1. NbFe2B4 in Immm: DFT (r2SCAN) calculated Eg 0.00 eV
2. Sr₄Bi₂O in I4mm: hybrid DFT (HSE06) calculated Eg 1.43 eV
3. ScAl₇N₈ in Cm: DD-RSH-CAM calculated Eg 6.06 eV
4. Sr₃Ga₃Ge₂TaO₁₄ in P321: hybrid DFT (HSE06) calculated Eg 5.37 eV
5. RbNaO in P4/nmm: DD-r2SCANH with spin-orbit coupling calculated Eg 5.21 eV
6. ZrNi4Pt in F-43m: DFT (r2SCAN) calculated Eg 0.00 eV
7. delafossite CuRhO2 in R-3m: DD-r2SCANH with spin-orbit coupling calculated Eg 1.91 eV [lab value: optical gap 1.9 eV (roughly, at an unstated temperature, by diffuse reflectance, on a powder)]
8. Sc₄Zn₃Al in R3̄m: DFT (r2SCAN) calculated Eg 0.00 eV
9. LuYO₂(O₂) in Cm: hybrid DFT (HSE06) calculated Eg 5.85 eV
10. RbSn in I4₁/acd: hybrid DFT (HSE06) calculated Eg 1.24 eV
11. CdInPSe in R3m: DFT (r2SCAN) calculated Eg 0.94 eV
12. Ca₂Al₄Si₅O₁₈ in Cccm: hybrid DFT (HSE06) calculated Eg 6.52 eV
13. MgMnTe₂ in P4̄m2: hybrid DFT (HSE06) calculated Eg 3.25 eV
14. Li₂ZrCl₆ in P3̄1m: hybrid DFT (HSE06) calculated Eg 4.84 eV
15. BiAl₂S₄ in P4/nnc: DD-r2SCANH with spin-orbit coupling calculated Eg 2.81 eV
16. AgIn₅Te₈ in P4̄2m: hybrid DFT (HSE06) calculated Eg 1.10 eV [lab value: band gap 1.11 eV (optical)]